Computed values

rutile tungsten(IV) oxide (space group P4<sub>2</sub>/mnm) | PET-OMAD-S (machine-learned potential) | average volume per atom 11.0 Å3/atom [experimental value: WO2 (P21/c): volume = 11.09 Å³/atom (diffraction)]
Mo1 Ta7 (space group C2/m), Nb on the Ta site (Nb<sub>Ta</sub>) (next to 8 Ta), 1 in every 28 substituted | rev-vdW-DF2 (remark: doubtful: it includes the strain energy of another functional's geometry) | substitution energy 0.00 eV
In2AlTe4 (space group I-42m), (101) surface, 11.3 Å film | TM | calculated bandgap 0.00 eV
PtPd8 (space group I4/mmm), (001) surface, 7.8 Å film | PET-OMAD-S (machine-learned potential) | surface energy γ 1.81 J/m^2